With PBEsol, we obtain for tetragonal CoPt₂Pd₂ (space group I4mm) a net magnetization of 0.60 μ_B/atom.
Calculations on cubic aluminium nitride (space group Fm3̄m) with LDA yield a computed min. direct gap of 6.252 eV. Measurements on AlN (F-43m) find a smallest direct gap of 5.93 eV (film, spectroscopic ellipsometry).
Calculations on tetragonal ScHfSn (space group P4/nmm) with PET-OMat-S (machine-learned potential) yield an elastic stiffness coefficient c44 of 35.42 GPa, a Poisson's ratio (Hill) of 0.312, an isotropic aggregate V_P of 3.877 km s⁻¹, a transverse sound velocity v_t of the polycrystalline aggregate of 2.026 km s⁻¹ and a Debye temperature from elastic constants of 235.8 K.
Calculations on tetragonal SrCaZn (space group P4/nmm) with r2SCAN+D3(BJ) yield a computed E_g of 0.00 eV.